DFT results

UHf2B4 (space group Immm), no spin / r²SCAN / volumetric mass density 12.27 g/cm³ / cohesive energy 6.74 eV atom⁻¹ / density of states at the Fermi level 0.367 per eV per atom
CH3SeCl3 (space group C2/m, #12) / r²SCAN+D4 / E_form -0.3 eV atom⁻¹
ZrTiPb (space group I4/mmm), no spin / r²SCAN / volumetric mass density 8.86 g/cm³ / cohesive energy 4.64 eV atom⁻¹ / density of states at the Fermi level 1.01 per eV per atom
VNiOF5 (space group P-1, #2) / r²SCAN+U+rVV10 / maximum atomic magnetic moment μ_max 1.73 μ_B / energy of the lowest non-ferromagnetic order relative to the ferromagnetic state -3 meV per magnetic atom
PtAs2 (space group Pa-3) / PBEsol / E_form -0.6 eV atom⁻¹ [measured: formation enthalpy -175.7 kJ/mol (powder, 298 K, torsion effusion decomposition pressures)]
Sc2CsF7 (space group P4/mmm, #123) / r²SCAN, under hydrostatic pressure / hydrostatic bulk modulus 57 GPa
Fe3LiO4 (space group P1, #1) / r²SCAN+U / volume 10 Å³/atom
PbCsPS4 (space group P2_12_12_1, #19) / PBEsol / volumetric mass density 4.27 g/cm³
Al3Cu2NiHf3 (space group P-62m, #189) / r²SCAN / net magnetization 0.0 Bohr magnetons per atom
Pa3Ir3Sb4 (space group I-43d) / r²SCAN+rVV10 / net magnetization 0.0 Bohr magnetons per atom
BaSiF6 (space group R-3m, #166) / PBE / volumetric mass density 4.23 g/cm³ / ΔE vs. competing phases -90 meV/atom / cohesive energy 5.19 eV atom⁻¹ [measured: density 4.29 g/cm³ (rhombohedral)]
Fe2CrO6 (space group I4122) / PBE / volume 36 Å³/atom